First-principles data

compound  space group  case  expt.  functional  remark  calculated smallest valence-to-conduction band gap at the same k-point [eV]
orthorhombic boron nitride  Fmm2, orthorhombic  two-dimensional crystal, 4 layers thick  BN (hexagonal (layered), P63/mmc): smallest direct gap = 6.42 eV (film, 300 K, photocurrent excitation spectroscopy)  HSE06@PBE  -  5.436
rhombohedral Cd₂IP  R3m, rhombohedral  (11-20) facet, slab thickness = 4.3 Å  -  PBE  -  2.488
orthorhombic Al₂AsBP₂  Imm2, orthorhombic  -  -  SCAN  -  1.723
monoclinic Cd₂PS₆Sb  Cm, monoclinic  two-dimensional crystal, 2 layers thick  -  PBE+D3  -  1.283
monoclinic AlGaInN₃  P2₁, monoclinic  (100) facet, slab thickness = 9.8 Å  -  PBE0@PBE  -  3.203
demicheleite-(I) (BiSI)  Pnma  (010) surface, 4.2 Å film  bulk BiSI (Pnma): smallest direct gap = 1.63 eV (room-temperature photoluminescence peak)  PBE0@PBE  -  3.743
orthorhombic BaF2  Pnma  (001) surface, 4.0 Å film  bulk BaF2 (Fm-3m): smallest direct gap = 11.0 eV (far-UV reflectance)  GLLB-SC  -  13.02
Ge3Si  P3m1  (11-20) surface, 7.9 Å film, hydrogen-capped  -  PBE  -  1.744
cubic rubidium borohydride  F-43m, cubic  (001) facet, slab thickness = 17.4 Å  -  r²SCAN  -  6.362
tetragonal InN₃Sc₂  I4/mmm, tetragonal  -  -  PBE  -  0.575
rhombohedral MoNaO₂  R-3m, rhombohedral  (11-20) facet, slab thickness = 5.6 Å  -  r²SCAN  doubtful: the gap is so narrow that the bands may be crossed or inverted  0.134
BiSb3Se2Te4  Pm  -  -  HSE06@PBE  -  0.424
trigonal AsBrZr  P3m1, trigonal  two-dimensional crystal, 3 layers thick  -  HSE06@PBE  doubtful: differences from other cells or methods may come from unequal k-meshes, smearings or other settings  1.051
trigonal CdMgS₄Zn₂  P3m1, trigonal  (11-20) facet, slab thickness = 3.9 Å  -  HSE06@PBE  -  3.986
Al5PAs4  I-4  (100) surface, 8.9 Å film  -  LDA  -  0.608
α-germanium monosulfide  -  two-dimensional crystal, 3 layers thick  bulk GeS (Pnma): smallest direct gap = 1.6 eV (single crystal, room-temperature absorption)  HSE06@PBE  -  1.984
Pb5Se3Te2  C2/m  (100) surface, 19.4 Å film  -  HSE06  -  1.032
monoclinic Ge₅P₆Si  Cm, monoclinic  two-dimensional crystal, 2 layers thick  -  HSE06@PBE  -  1.518
Cd5Se4Te  I-4m2  (100) surface, 8.9 Å film  CdSe0.8Te0.2 (alloy, P63mc): band gap = 1.56 eV (film, optical absorption)  PBE  -  1.181
cotunnite-type zirconia  Pnma, orthorhombic  (001) facet, slab thickness = 9.7 Å  bulk ZrO2 (monoclinic, P21/c): smallest direct gap = 5.3 eV (electron energy loss spectroscopy)  PBE0@PBE  -  6.212
chalcopyrite CuInSe2  I-42d  (110) surface, 6.1 Å film  bulk CuInSe2 (chalcopyrite, I-42d): band gap = 1.01 eV (300 K)  HSEsol  -  1.924
Ge5Si  I-4m2  (100) surface, 6.1 Å film, hydrogen-capped  -  LDA  -  1.423
AlTaO4  Pbcn  (010) surface, 11.3 Å film  -  HSE06@PBE  -  5.428
diaspore (AlHO₂)  -  (110) facet, slab thickness = 4.1 Å  -  HSE06  -  5.637